Simulation summary

formula & space group & case & functional & volume [Å³ per atom] & experiment \\
\hline
GaIn$_{2}$Te$_{3}$ & P-3m1 & (0001)-plane biaxial strain: +2% & PET-MAD-S 1.6 (machine-learned potential) & 29 & - \\
purple plague (AuAl2) & Fm-3m & -1.2% biaxial strain in the (001) plane & r2SCAN & 18 & unstrained AuAl2 (Fm-3m): volume 18.00 Å³/atom (diffraction) \\